DFT results

BRhSc [No. 189] by r2SCAN -> enthalpy of formation -0.77 eV atom⁻¹
FeSi₂ [No. 62], (011) face, treated as non-magnetic by r2SCAN -> work function Φ 4.89 eV; vs experiment: FeSi2 (Cmce): work function 4.7 eV (film, ultraviolet photoelectron spectroscopy)